formula, symmetry, case, lab value, method, result
Rh2PrB2, Fddd, spin polarization neglected, -, DFT (PBE), formation energy from the elements -0.65 eV atom⁻¹
FeSiO4, I-4, -, -, r²SCAN+U, magnetic moment 0.00 Bohr magnetons per atom
AlGa2U, P4/mmm, -, -, r2SCAN meta-GGA, magnetic moment 0.00 Bohr magnetons per atom
ferric fluoride, R3, -, FeF3 (R-3c): volume 12.98 Å³/atom (diffraction), r²SCAN+U, volume 12.3 Å3/atom
KAlO4H4, I41/a, -, -, r2SCAN meta-GGA, formation energy from the elements -1.78 eV atom⁻¹
NH4FeS2, C2/m, transition: Néel, -, PBE linear response, paramagnetic Curie temperature θp from linear-response theory -2809 K; width of the magnon spectrum calculated by linear response 278 meV; spin-wave velocity vsw from linear-response theory 116.1 km s⁻¹
PbCaSr, F-43m, -, -, HSE06 hybrid DFT, theoretical Eg^dir 1.04 eV; volumetric mass density 4.61 g/cm^3
Ni2YSi, Pnma, -, -, r2SCAN meta-GGA, volume 15.0 Å3/atom
CaSrLi2N2, P-4m2, -, -, HSE06 hybrid DFT, theoretical Eg^dir 2.16 eV
lanthanum orthotellurate, Fm-3m, -, -, DFT (PBE), volume 13.6 Å3/atom
BaNaP, P-62m, -, -, LAK, formation energy from the elements -0.94 eV atom⁻¹
Mn4CdLi2N4, Pmm2, -, -, r2SCAN meta-GGA, formation energy from the elements -0.39 eV atom⁻¹
VNbO5, Pmn21, -, -, r2SCAN meta-GGA, theoretical band gap 2.12 eV
RuMg6O8, Fm-3m, -, -, r2SCAN meta-GGA, volume 10.0 Å3/atom
HgFe2O4, Fd-3m, -, -, r²SCAN+U, formation energy from the elements -1.29 eV atom⁻¹
Pd4Ca2GeAs, Pmn21, -, -, r2SCAN meta-GGA, volume 18.5 Å3/atom